We ran DFT (r2SCAN) on Ba2BiMg4Sb3 in P-3m1 and found that its atomic volume is 33.0 Å^3/atom. We ran DFT (r2SCAN) on LaNaPb2Se4 in Imma and found that its atomic volume is 29.1 Å^3/atom. We ran DFT (r2SCAN) on BCaPd3 in Pm-3m and found that its atomic volume is 15.6 Å^3/atom. When CaMgO18Sn5Sr3Y2 in P2_1/m is calculated with hybrid DFT (HSE06), the atomic volume is 12.5 Å^3/atom. We ran DFT (r2SCAN) on Heusler AlCu2Sc and found that its atomic volume is 14.6 Å^3/atom. We ran DFT (r2SCAN) on HgMg2Te3 in P6_1 and found that its atomic volume is 34.4 Å^3/atom. We ran DFT (r2SCAN) on tungsten(VI) oxide (WO3) in R3m and found that its atomic volume is 14.0 Å^3/atom. Experiment gives WO3 (P21/c) a volume of 13.24 Å³/atom (diffraction). We ran r²SCAN+rVV10 on Lu3Au3Bi4 in I-43d and found that its atomic volume is 24.6 Å^3/atom. When CrNbO4 in P2/c is calculated with r²SCAN+U, the atomic volume is 10.7 Å^3/atom. We ran DFT (r2SCAN) on Cs3GeK in I-43m and found that its atomic volume is 78.0 Å^3/atom. When K2MgSb in P4/nmm is calculated with DFT (r2SCAN), the atomic volume is 41.9 Å^3/atom. We ran r²SCAN+rVV10 on AgInSe4Sn in I-4 and found that its atomic volume is 27.7 Å^3/atom. When Ba2Bi2Tl in Immm is calculated with DFT (r2SCAN), the atomic volume is 40.0 Å^3/atom. We ran DFT (r2SCAN) on As2GaY in Pmc2_1 and found that its atomic volume is 26.5 Å^3/atom. When GaLiO6Ti2 in R3 is calculated with DFT (r2SCAN), the atomic volume is 9.9 Å^3/atom. We ran hybrid DFT (HSE06) on BaLi2Sc2Te6Y2 in R-3m and found that its atomic volume is 27.9 Å^3/atom. We ran r²SCAN+rVV10 on In4STe2 in Pnnm and found that its atomic volume is 29.5 Å^3/atom. We ran r²SCAN+rVV10 on In3Ir5S12 in Cc and found that its atomic volume is 20.1 Å^3/atom. We ran DFT (r2SCAN) on LiSr2ScB4O10 in P21/c and found that its atomic volume is 11.1 Å^3/atom. In experiments on it, the volume is 11.08 Å³/atom (diffraction). When C3Cl2Hf4 in P-3m1 is calculated with r²SCAN+D4, the atomic volume is 15.5 Å^3/atom. We ran optB86b-vdW on F6NORuSc in Ima2 and found that its atomic volume is 16.2 Å^3/atom. When Mo3W13 in Amm2 is calculated with DFT (r2SCAN), the atomic volume is 15.9 Å^3/atom. When CdS2TaTl2 in R3m is calculated with r²SCAN+rVV10, the atomic volume is 23.1 Å^3/atom. When CaMg2N2 in P-3m1 is calculated with DFT (r2SCAN), the atomic volume is 13.0 Å^3/atom.